Simulation summary

| crystal | space group | system | functional | remark | calculated VBM–CBM gap [eV] | experiment |
|---|---|---|---|---|---|---|
| Ga3Al2P3Sb2 | R3m | (11-20) surface, 8.1 Å film | r²SCAN | - | 1.18 | - |
| ordered Mo2.5W0.5Ir2Ni | Cm, #8 | - | HSE06 | - | 0.00 | - |
| Au6CuIn2 | P42/mnm, #136 | (110) surface, 12.5-Å-thick slab | AM05 | - | 0.00 | - |
| La2NiAl4Ge2 | I4/mmm | (101) surface, 16.6 Å film | GGA-PBEsol | - | 0.00 | - |
| Sc4Pt2CuZn | - | (11-20) film, about 9 Å thick ({110} on the underlying cubic axes), with Au for the outermost Cu | HSE06 | - | 0.00 | - |
| Pd2Cu2Sn | C2/m, #12 | (010) surface, 8.0-Å-thick slab | HSE06 | - | 0.00 | - |
| RuNi3Al4 | P4/mmm, #123 | (110) surface, 10.4-Å-thick slab | HSE06 | - | 0.00 | - |
| bismuth selenobromide (BiSeBr) | P3m1, #156 | 2D sheet, layer count 2 | LDA | - | 1.20 | bulk BiSeBr (Pnma): optical gap = 1.54 eV (light polarised E perpendicular to c) |
| Ta2Ru3Al | P4/mmm, #123 | (110) surface, 8.8-Å-thick slab | HSE06 | - | 0.00 | - |
| Ti2PtNi2 | - | (100) film, about 10 Å thick (on the ordered crystal's own axes), with Co for the outermost Ni | GGA-PBEsol | - | 0.00 | - |
| SrPuO4 | R-3m | (11-20) surface, 5.8 Å film | PBEsol+SOC | doubtful | 0.00 | - |
| Ta2Pt4Ni3 | - | (001) film, about 8 Å thick (on the ordered crystal's own axes), with Pd for the outermost Ni | HSE06 | - | 0.00 | - |
| lanthanum vanadite (LaVO3) | Pnma, #62 | - | HSE06 | not the ground state; doubtful | 2.21 | optical gap = 1.0 eV (perovskite, approximate value) |
| CaRhSi | P4/nmm, #129 | (100) surface, 14.3-Å-thick slab | HISS | - | 0.00 | - |
| Hf3RhCo2Al3 | P-62m, #189 | - | HSE12s | - | 0.00 | - |
| Na2InRhSe4 | P2/m, #10 | - | DSH | - | 1.56 | - |
| K2CaSn2S4 | C2/m, #12 | (100) surface, 6.5-Å-thick slab | HISS | - | 2.55 | - |
| Pb3Sn2S4Se | I4mm, #107 | - | HSE06 | - | 0.24 | - |
| LaPd4In2 | I4/mmm, #139 | (101) surface, 8.7-Å-thick slab | r²SCAN | - | 0.00 | - |
| Ir2AuZn3 | P2/m | - | HISS | - | 0.00 | - |
| BaInGe | P3m1, #156 | - | HSE06 | - | 0.00 | - |
| YVO3 | Pnma | (001) surface, 5.2 Å film | HSE06 | - | 2.37 | bulk YVO3 (orthorhombic perovskite, G-type spin and C-type orbital order, Pnma): band gap = 1.5 eV (single crystal, 10 K, reflectivity with Kramers-Kronig analysis) |
| Sc2S3 | C2/c | (010) surface, 21.7 Å film | GGA-PBEsol | - | 1.03 | bulk Sc2S3 (Fddd): band gap = 2.8 eV |
| Cs3TaO4 | I-42m | (100) surface, 12.2 Å film | HSE06 | - | 4.07 | - |
| Ti2CoNiSi2 | Pmc21, #26 | (010) surface, 20.7-Å-thick slab | r²SCAN+rVV10 | - | 0.00 | - |
| Cr2RhN | R3m, #160 | (11-20) surface, 8.0-Å-thick slab | r²SCAN | - | 0.00 | - |
| Ag7Cu | P4/mmm, #123 | - | GGA-PBEsol | - | 0.00 | - |
| Ti4Mo3 | C2/m | (001) surface, 10.4 Å film | HSE06 | - | 0.00 | - |
| WMo2Ru5 | Fmm2, #42 | - | HISS | - | 0.00 | - |
| CuO | Fm-3m | - | LDA+U | - | 0.00 | - |
| Ba2Al | P-62m, #189 | (10-10) surface, 15.2-Å-thick slab | r²SCAN | - | 0.00 | - |
| Ti2NAs | R3m, #160 | (11-20) surface, 9.4-Å-thick slab | HSE06 | - | 0.00 | - |